CoGa₂Se₄ (space group I4̄2m) (biaxially strained by +0.75% in the (001) plane) was studied in HISS, where its net moment equals 0.00 μB/atom.
Within MS0, Ru₃Mo₃N₄ (space group P4mm) is found to have a net moment of 0.17 μB/atom.
La₂GaCoO₆ (space group R3̄) (lattice fixed to that of La₂InGaO₆) was studied in LAK, where its net moment equals 0.40 μB/atom.
D022-Mn₃Ga was studied in DFT (PBEsol), where its net moment equals 0.40 μB/atom. As measured, Mn3Ga (I4/mmm) has a saturation moment per atom of 0.25 μB (tetragonal D0_22, approximate value).
Within optB88-vdW, LaCoNiAs₂ (space group F222) is found to have a net moment of 0.12 μB/atom.
ZnFeSb (space group P4/nmm) (lattice fixed to that of CuFeSb) was studied in DFT (r2SCAN), where its net moment equals 0.93 μB/atom.
chromium(III) chloride (space group R3̄c) was studied in hybrid DFT (HSE06), where its net moment equals 0.00 μB/atom. Experiment gives CrCl3 (rhombohedral low-temperature phase, R-3) a saturation moment per atom of 0.75 μB (in a saturating field, 2 K, magnetization).
Within HISS, MnAl2Te4 (space group I-42m) (+1.12% shear strain between [001] and [110]) is found to have a net moment of 0.00 μB/atom.
Within PBEsol+SOC, Mn₂CoZn (space group P4mm) (external pressure of 5 GPa) is found to have a net moment of 1.54 μB/atom.
chromium ditelluride (space group Cmcm) was studied in DFT (LDA), where its net moment equals 0.00 μB/atom. Measurements on CrTe2 (P-3m1) find a saturation moment per atom of 0.5667 μB.
Within DFT (PBEsol), EuAgTeF (space group P4/nmm) is found to have a net moment of 1.75 μB/atom.
Within HSEsol, Hf₂Zr₃VN₆ (space group P6̄2m) is found to have a net moment of 0.07 μB/atom.
Within HSEsol, V₂TeSe₃ (space group P3̄m1) is found to have a net moment of 0.39 μB/atom.
Within BLYP, FeAgNi (space group I4mm) is found to have a net moment of 1.09 μB/atom.
EuCo₂Ge₂ (space group I4/mmm) was studied in PBEsol+SOC, where its net moment equals 1.36 μB/atom.
Within LDA (VWN), MnRh2Al3 (space group P4/mmm) (+1.5% biaxial strain in the (001) plane) is found to have a net moment of 0.32 μB/atom.
CsLiMnTe₂ (space group I4̄m2) was studied in DFT (PBEsol) (remark: not the ground state), where its net moment equals 1.00 μB/atom.
Sr2IrRuFe2Si4 (space group C222) was studied in DFT (r2SCAN), where its net moment equals 0.29 μB/atom.
Within r²SCAN+SOC, Ti₂Co (space group I4/mmm) is found to have a net moment of 0.18 μB/atom.
Within DFT (PBEsol), RbErTe₂ (space group R3̄m) (lattice fixed to that of KErTe₂) is found to have a net moment of 0.70 μB/atom.
Co₄Al₃Sn (space group P4/mmm) (lattice fixed to that of Co₄Al₃Ge) was studied in DFT (LDA), where its net moment equals 0.10 μB/atom.
Within r²SCAN+SOC, TiNb₂CN₂ (space group P3m1) is found to have a net moment of 0.09 μB/atom.
Within DFT (LDA), CoTaO₃ (space group R3̄) (lattice fixed to that of CoVO₃) is found to have a net moment of 0.40 μB/atom.
Mn₅Si (space group Cmmm) (external pressure of 8 GPa) was studied in DFT (PBEsol), where its net moment equals 0.47 μB/atom.